Simulation summary

compound  symmetry  functional  result  measured
LiCa<sub>3</sub>OsO<sub>6</sub>  R-3c, #167  r²SCAN  hole eff. mass (ab plane) 7.2 m₀; hole effective mass along the c axis 8.0 m₀  -
P-Cu<sub>2</sub>WS<sub>4</sub>  -  HSE06  theoretical lowest direct bandgap 2.66 eV; theoretical band gap including spin-orbit coupling 2.15 eV; theoretical minimum direct band gap with spin-orbit coupling 2.63 eV  Cu2WS4 (I-42m): optical gap 2.1 eV (roughly, at an unstated temperature, by diffuse reflectance, on a powder)
AlCrSe<sub>3</sub>  P2<sub>1</sub>/m, #11  HSE06  theoretical lowest direct bandgap 1.79 eV  -
Nb2Fe21B6  Fm-3m  r²SCAN  saturation magnetization 1.78 T; spin polarization P at the Fermi energy -43 %  -